We ran DFT (PBEsol) on YTlSSe [P-6m2] (-1.2% uniaxial strain along [0001]) and found that its lowest zone-center optical phonon frequency (negative if imaginary) is 36.81 cm^-1, its average electronic part of the relative permittivity is 8.197, its directionally averaged long-wavelength refractive index is 2.863 and its birefringence Δn (ne − no) is 0.130. We ran HSEsol on Pt3Ag2La [Cmmm, orthorhombic] (lattice fixed to that of LaRh2Pt3) and found that its theoretical energy band gap is 0.00 eV. When NbAu2 [P6/mmm] is calculated with HSE06 hybrid DFT, the V/N is 17.1 Å3/atom. In experiments on NbAu2 (P6/mmm), the volume is 16.89 Å³/atom (diffraction). When TaIr2Cu [P4/mmm] (on the lattice of TaCo2Cu) is calculated with r2SCAN meta-GGA, the intrinsic resistivity at 300 K is 5.9 μΩ-cm.